First-principles data

AgNbP₂ (silver niobium phosphide) (space group #166); LDA; electronic density of states near the Fermi level (within about 0.2 eV) 0.368 states/eV per atom; mean carrier speed at the Fermi energy 3.571 10⁵ m/s
CoAl3 (space group P42/mnm), on the lattice of CoGa3; PBEsol; electronic density of states near the Fermi level (within about 0.4 eV) 0.349 states/eV per atom
cubic perovskite KMgF3 (space group Pm-3m); PBE; polycrystalline shear modulus in the Voigt-Reuss-Hill approximation 43.16 GPa; VRH Young's modulus 106.5 GPa; C11 122.8 GPa; C12 38.71 GPa; C44 43.92 GPa; Poisson's ratio (Hill) 0.234; vs observed: shear modulus 48.8 GPa, C11 138.5 GPa (298 K, ultrasonic pulse superposition), C12 44.1 GPa (298 K, ultrasonic pulse superposition), C44 49.83 GPa, Poisson's ratio 0.234 (cubic perovskite, 298 K, Hill average of single-crystal elastic constants, ultrasonic pulse)
AgLi₇O₄ (silver lithium oxide) (space group #166); LDA (remark: doubtful: it includes the strain energy of another functional's geometry); enthalpy of formation -1.61 eV per atom
Mn3Fe3GaBi (space group P-6m2), -1% uniaxial strain along [0001]; AM05; electronic density of states near the Fermi level (within about 0.2 eV) 0.915 states/eV per atom; spin polarisation near the Fermi level 10.99 %; largest single-site spin moment (m_max) 2.155 μB
AgCrS₂ (silver chromium sulfide) (space group #164); CHGNet 0.3.0 (machine-learned potential); C11 105.4 GPa; C12 67.11 GPa; C13 62.07 GPa; C33 81.54 GPa; C44 -15.92 GPa
RuAs (ruthenium arsenide) (space group #194); AM05 (remark: doubtful: it includes the strain energy of another functional's geometry); ΔE relative to Pnma 159.5 meV per atom
intermetallic RuNiCuAl₃ (space group #38); r²SCAN; volumetric mass density 6.659 g/cc; average distance from each atom to its closest neighbor 2.519 Å; unit cell dimension a 3.003 Å; lattice parameter b 4.090 Å; length of lattice vector c 12.36 Å; avg. NN distance at the Ru site (8 neighbors) 2.546 Å
Mg2TeS (space group P4/mmm); SevenNet-l3i5 (machine-learned potential); C44 30.83 GPa; Poisson's ratio (Hill) 0.263; longitudinal sound speed in the polycrystalline material 4.991 km s⁻¹; v_t (polycrystal) 2.829 km s⁻¹; θ_D from the mean sound velocity 332.8 K
HfO₂ (hafnium oxide), atomically thin sheet; PBE; conduction band minimum below the vacuum level 3.06 eV
HfSnS₄ (hafnium tin sulfide) (space group #115), at 3 gigapascals; r²SCAN+rVV10; electronic density of states near the Fermi level (within about 0.2 eV) 0.061 states/eV per atom
Hf₂ZrCN (space group #160); PBEsol; enthalpy of formation -1.18 eV per atom